First-principles data

Calculations on Nb8AsP7 [Cmm2, #35] with HSE06 yield a lowest zone-center optical phonon frequency (negative if imaginary) of 94.62 cm⁻¹.
Calculations on GaAl2P3 [Imm2, #44] (at 4 GPa) with PET-OMAD-S (machine-learned potential) yield a volume per atom of 19.5 Å³ per atom.
Calculations on Sn2PbSi5 [P-42m, #111] (-2.25% uniaxial strain along [001]) with r2SCAN+SOC yield a DOS within ~0.2 eV of EF of 0.012 states/eV per atom, a strain energy of 3.269 meV/atom and an axial stress under uniaxial loading (tensile positive) of -1.758 GPa.
Calculations on Hf3Se2 [I4/mmm, #139] with rVV10 yield a volume per atom of 22.0 Å³ per atom.
With r2SCAN, we obtain for Hf2MnN [Cmcm, #63] a lowest zone-center optical phonon frequency (negative if imaginary) of 85.18 cm⁻¹.
With HSE06, we obtain for Ti2Pt2Cu2InAl [P-4m2, #115] a volume per atom of 15.0 Å³ per atom.
Calculations on AlB2As3 [P3m1] with r2SCAN yield a lowest zone-center optical phonon frequency (negative if imaginary) of 83.33 cm⁻¹, an average lattice thermal conductivity at 300 K of 91.55 W/mK, a κL perpendicular to c at 300 K of 109.0 W/mK, a c-axis lattice thermal conductivity at 300 K of 56.63 W/mK and an isotopically pure lattice thermal conductivity κ_pure at 300 K, averaged over x, y and z of 93.18 W/mK.
With optB86b-vdW+U, we obtain for Ba2CuO2F2 [I4/mmm, #139] a volume per atom of 15.8 Å³ per atom.
With PBEsol+DMFT, we obtain for MoCo3 [I4/mmm, #139] a calculated bandgap energy of 0.00 eV.
Calculations on γ-GaSe [R3m, #160] with HISS yield a calculated direct band gap of 2.286 eV. In the lab, it shows a band gap of 2.01 eV (295 K, photoluminescence peak).
Calculations on AgCdSeF [P4/nmm, #129] with r2SCAN yield a calculated bandgap energy of 0.00 eV.
With HISS, we obtain for Ga5PAs3Sb [R3m, #160] (+0.75% uniaxial strain along [11-20]) a calculated direct band gap of 0.887 eV, a strain energy of 0.597 meV/atom and an axial stress under uniaxial loading (tensile positive) of 1.054 GPa.
With HSE06, we obtain for SrHgF4 [P4/mmm, #123] a formation energy per atom of -2.79 eV/atom.
With PBEsol+D3(BJ), we obtain for SrCaMgSe3 [C2/c, #15] a calculated bandgap energy of 2.30 eV.
With PBEsol, we obtain for RbLiMgSe2 [I-4m2, #119] a hole eff. mass (directional harmonic avg.) of 1.035 m0, a VRH shear modulus G of 13.78 GPa, a VRH-averaged elastic modulus E of 34.70 GPa, a C11 of 57.70 GPa and a C12 of 8.71 GPa.
Calculations on HfCoZn [Cmcm, #63] (-0.75% uniaxial strain along [100]) with HSE06 yield a calculated bandgap energy of 0.00 eV.